Calculated properties

black sodalite (Na4Al3Si3O12) | r²SCAN | calculated min. direct gap: 0.87 eV
La3Si6N11 (P4bm) | GW (G0W0 from r²SCAN) | calculated min. direct gap: 4.65 eV | calculated band gap with SOC: 4.66 eV | calculated Eg^dir (with SOC): 4.66 eV
RbCuZrSe3 (Cmcm), on the r2SCAN+rVV10 structure | G0W0 from PBE | calculated min. direct gap: 1.18 eV [measured: band gap = 0.95 eV (diffuse reflectance)]
CeMoF6 (P312) | HSE06 | calculated min. direct gap: 4.60 eV
half-Heusler ZrNiSn, on the r2SCAN structure | G0W0 from r²SCAN | calculated min. direct gap: 1.30 eV [measured: smallest direct gap = 1.0 eV (half-Heusler, single crystal, optical reflectivity with Kramers-Kronig analysis)]
LaAlIrO6 (P-31c) | r²SCAN | calculated min. direct gap: 0.82 eV | calculated band gap with SOC: 0.64 eV
Cs6I5 (C2/m) | HSE06 | calculated min. direct gap: 0.74 eV | calculated band gap with SOC: 0.58 eV
cubic Ag2WO4, on the r2SCAN structure | G0W0 from r²SCAN, plus r²SCAN's shift by spin-orbit coupling | calculated min. direct gap: 3.76 eV [measured: band gap = 3.21 eV (powder, diffuse reflectance)]
AlVTe2O8 (P21/c), on the r2SCAN+rVV10 structure | G0W0 from r²SCAN | calculated min. direct gap: 4.48 eV [measured: band gap = 2.9 eV (UV-vis diffuse reflectance)]
Cu2ZnSiS4 (Pc) | GW (G0W0 from r²SCAN) | calculated min. direct gap: 3.09 eV | calculated band gap with SOC: 3.08 eV | calculated Eg^dir (with SOC): 3.08 eV [measured: Cu2ZnSiS4 (wurtz-stannite, Pmn21): smallest direct gap = 3.32 eV (300 K); Cu2ZnSiS4 (β): optical gap = 3.2 eV (powder, approximate, edge from α/β mixture, diffuse reflectance)]
spinel ZnFe2O4 (Fd-3m) | HSEsol | calculated min. direct gap: 2.71 eV [measured: smallest direct gap = 2.33 eV (spinel, ceramic, optical, partially inverted spinel, diffuse reflectance)]
MnGeO3 (Pmma) | r²SCAN+U | calculated min. direct gap: 1.87 eV